Crystal & Space group & Case & expt. & Theory & Remark & Volume per atom [A^3/atom] \\
\hline
monoclinic WMo$_{2}$S$_{6}$ & Cm & - & - & optB88-vdW & - & 18.4 \\
L12 PtNi3 & Pm-3m & - & - & PBE & - & 12.2 \\
CoPd & P4/mmm & - & - & MEAM (force field) & - & 12.9 \\
orthorhombic TiMo$_{2}$Si$_{6}$ & C222 & - & - & PBEsol & - & 13.4 \\
trigonal W$_{2}$MoReS$_{8}$ & P3m1 & - & - & GFN1-xTB (tight binding) & doubtful: it relaxed to a cell whose proportions differ from the given one's by over 8% & 17.3 \\
NaCl-type tin monosulfide & - & - & volume = 24.39 Å³/atom (diffraction) & PBE & - & 24.9 \\
tetragonal TaVS$_{5}$ & I4mm & under an applied pressure of 1 GPa & - & PBEsol & - & 30.4 \\
antifluorite lithium oxide & - & - & volume = 8.26 Å³/atom (diffraction) & PBE+D4 & - & 8.1 \\
orthorhombic PtMgPb & Imma & - & - & PET-OMAD-S (machine-learned potential) & - & 20.3 \\
orthorhombic W$_{2}$MoO$_{9}$ & Cmmm & uniaxial strain ε = -1.5% along [010] & - & PET-OMat-S (machine-learned potential) & - & 15.3 \\
α-tin & Fd$\bar{3}$m & - & volume = 34.19 Å³/atom (diffraction) & LDA & - & 33.6 \\
InGaPSb & P3m1 & - & - & PET-OMAD-S+D3(BJ) (machine-learned potential) & - & 26.0 \\
tetragonal SrFe$_{2}$ZrO$_{6}$ & P4/mmm & under an applied pressure of 9 GPa & - & LDA & - & 9.5 \\
WMo & Cmmm & +2% biaxial strain in the (010) plane & - & r2SCAN & - & 16.2 \\
tetragonal Pt$_{2}$Cu & I4/mcm & - & - & PBEsol & - & 14.1 \\
NiPO₃ & R3m, rhombohedral & - & - & AM05 & - & 11.4 \\
Cu2ZrP2 & P-3m1 & -0.8% biaxial strain in the (0001) plane & - & PBEsol & - & 14.9 \\
rhombohedral MnNiTe$_{2}$ & R$\bar{3}$m & - & - & MACE-MPA-0 (machine-learned potential) & - & 21.2 \\
monoclinic ZrO2 & P21/c & -0.75% uniaxial strain along [010] & unstrained ZrO2 (P21/c): volume = 11.88 Å³/atom (diffraction) & PBEsol & - & 11.6 \\
tetragonal BaCdSb$_{2}$ & I4/mmm & -3% isotropic strain within the (001) plane & - & r2SCAN & - & 31.3 \\
trigonal GaIn$_{2}$N$_{3}$ & P3m1 & - & - & PET-MAD-S 1.6 (machine-learned potential) & - & 14.2 \\
tetragonal CeTi$_{2}$Ga$_{2}$Sb & P4mm & - & - & PBE & - & 21.6 \\
VW4Ge3Si7 & Cm & - & - & PET-OMat-S (machine-learned potential) & - & 14.0 \\
orthorhombic Hf$_{3}$ZrO$_{8}$ & Pmm2 & +1.5% isotropic strain within the (010) plane & - & r²SCAN+rVV10 & - & 11.2 \\
tetragonal Ga$_{3}$As$_{2}$Sb & I$\bar{4}$m2 & - & - & PBE+D3(BJ) & - & 25.0 \\
trigonal PbAl$_{2}$TiO$_{6}$ & P$\bar{3}$m1 & - & - & PBE+D3(BJ) & - & 11.3 \\
HfGeTi2O8 & P2 & -1.2% biaxial strain in the (001) plane & - & PBEsol & - & 11.7 \\
rock-salt niobium nitride & - & - & volume = 10.57 Å³/atom (diffraction) & LDA & - & 10.3 \\
B-Ta2O5 & C2/c & - & Ta2O5 (Pmmm): volume = 12.73 Å³/atom (diffraction) & PET-OMat-S (machine-learned potential) & - & 12.4 \\
orthorhombic Al$_{3}$AsSb$_{2}$ & Imm2 & - & - & RPBE & - & 28.7 \\
trigonal Ge$_{3}$Sn & P3m1 & - & - & GFN1-xTB (tight binding) & - & 26.2 \\
cubic Cs$_{2}$TiCl$_{6}$ (cesium hexachlorotitanate) & Fm$\bar{3}$m & under an applied pressure of 6 GPa & Cs2TiCl6 (Fm-3m) at ambient pressure: volume = 29.64 Å³/atom (diffraction) & PET-OMat-S+D3(BJ) (machine-learned potential) & - & 23.9 \\